Calculated properties

[HSE06@PBE] 10H-ZnS: calculated direct gap Eg,dir = 3.416 eV [experiment: ZnS (sphalerite, F-43m): band gap 3.6 eV]
[PBEsol] Sc4InN5 (R-3m): calculated direct gap Eg,dir = 1.332 eV
[PBEsol] Mg2TiSiO6 (R3), -3.6% uniaxial strain along [0001], other dimensions held: calculated direct gap Eg,dir = 3.503 eV
[HSE06@PBE] rhombohedral HgSr2B2O6 (R-3m, #166), constrained to the Ba2HgB2O6 lattice: calculated direct gap Eg,dir = 2.953 eV
[PBEsol] orthorhombic TiZr2HfO8 (Amm2, #38): calculated direct gap Eg,dir = 2.880 eV
[PBEsol] orthorhombic GeSiO4 (Cmmm, #65), (001) in-plane biaxial strain of +2.4%, no out-of-plane cell relaxation: calculated direct gap Eg,dir = 2.533 eV
[PBEsol] GeSe, nanosheet, +3% uniaxial strain along the shortest lattice vector (remark: doubtful: the k-points may have missed a band edge, or a crossing of bands): calculated direct gap Eg,dir = 0.964 eV
[PBEsol] tetragonal GaInCu2Te4 (I-4, #82), uniaxial strain ε = +1.5% along [001]: calculated direct gap Eg,dir = 0.176 eV [experiment: GaInCu2Te4 (alloy, I-42d): band gap 1.27 eV (film, optical absorption)]
[HSE06@PBE] monoclinic NbTa3O10 (Pm, #6), under +4.5% shear between [100] and [010]: calculated direct gap Eg,dir = 4.596 eV
[HSEsol] ScInAl4N6 (Cm): calculated direct gap Eg,dir = 4.181 eV
[HSE06] orthorhombic HgCdSeTe (Pmm2, #25), under +3.6% shear between [001] and [010] (remark: doubtful: the step to a band edge, which was taken from another method's bands, may not hold here): calculated direct gap Eg,dir = 0.219 eV
[HSE06] hexagonal ZrSc2N2S2 (P-6m2, #187), constrained to the Lu2ZrN2S2 lattice: calculated direct gap Eg,dir = 1.942 eV
[HSE06] berndtite (SnS2) (P-3m1, #164), uniaxial strain ε = +0.5% along [1-100]: calculated direct gap Eg,dir = 2.344 eV [experiment: unstrained SnS2 (P-3m1): smallest direct gap 2.88 eV (optical measurement)]
[HSE06@PBE] argutite (GeO2), external pressure of 16 GPa: calculated direct gap Eg,dir = 4.592 eV [experiment: GeO2 (rutile, P42/mnm) at ambient pressure: band gap 4.68 eV (10 K, optical absorption)]
[GLLB-SC] cubic MoZnSr2O6 (Fm-3m, #225), +2% [001] uniaxial strain, lateral dimensions fixed: calculated direct gap Eg,dir = 3.986 eV
[HSE06@PBE] hexagonal NbKSe2 (P6_3/mmc, #194), (0001)-plane biaxial strain: -3%: calculated direct gap Eg,dir = 1.728 eV
[PBEsol] Sn2F3I (Cmcm), +1% uniaxial strain along [100], other dimensions held: calculated direct gap Eg,dir = 2.413 eV
[PBE0] LiCl (P63mc), +0.8% uniaxial strain along [0001]: calculated direct gap Eg,dir = 8.044 eV [experiment: unstrained LiCl (Fm-3m): band gap 9.4 eV]
[r2SCAN] Cd3Zn2Se5 (R3m), +1.5% biaxial strain in the (11-20) plane: calculated direct gap Eg,dir = 0.970 eV [experiment: Cd0.6Zn0.4Se (alloy, hexagonal wurtzite, P63mc): band gap 2.2 eV (film, 300 K, optical transmission)]
[PBE] monoclinic ZnMgO2 (Cm, #8), +1.5% [100] uniaxial strain, lateral dimensions fixed: calculated direct gap Eg,dir = 1.841 eV [experiment: ZnMgO2 (alloy, P63mc): band gap 4.5 eV (film)]
[PW91] tetragonal TiHfO4 (P-4m2, #115): calculated direct gap Eg,dir = 2.392 eV
[rVV10] monoclinic MoCrO6 (P2_1/m, #11): calculated direct gap Eg,dir = 1.683 eV
[HSE06@PBE] cubic CdRbF3 (Pm-3m, #221), (110)-plane biaxial strain: -2.25%: calculated direct gap Eg,dir = 6.638 eV
[PBE+D3(BJ)] monoclinic SnMgO2 (P2_1/m, #11), under +2.4% shear between [001] and [010]: calculated direct gap Eg,dir = 2.300 eV
[PBEsol] orthorhombic ZrHfO4 (Cmmm, #65), (001)-plane biaxial strain: +3%: calculated direct gap Eg,dir = 3.391 eV
[PBE] trigonal AlGa2N3 (P3m1, #156): calculated direct gap Eg,dir = 2.148 eV [experiment: AlGa2N3 (alloy, P63mc): band gap 4.09 eV (film, photoluminescence peak)]
[GLLB-SC] rhombohedral SnZn2GeO6 (R3, #146), (0001)-plane biaxial strain: +2.4%: calculated direct gap Eg,dir = 3.823 eV
[PBEsol] zinc-blende GaAs (F-43m): calculated direct gap Eg,dir = 0.377 eV [experiment: band gap 1.43 eV (bulk)]
[PBEsol] monoclinic SnSi3O8 (C2/m, #12), external pressure of 6 GPa: calculated direct gap Eg,dir = 3.583 eV
[HSE06] GeSi2O6 (C2), +1% biaxial strain in the (001) plane: calculated direct gap Eg,dir = 6.951 eV
[HSE06@PBE] alpha-quartz SiO2 (P3_221, #154), (0001)-plane biaxial strain: +2.4%: calculated direct gap Eg,dir = 7.857 eV [experiment: unstrained SiO2 (P42/mnm): optical gap 8.75 eV (single crystal, 290 K, optical absorption threshold)]
[HSE06] alpha-Si3N4 (P31c, #159): calculated direct gap Eg,dir = 6.162 eV [experiment: optical gap 5.6 eV (powder, diffuse reflectance edge)]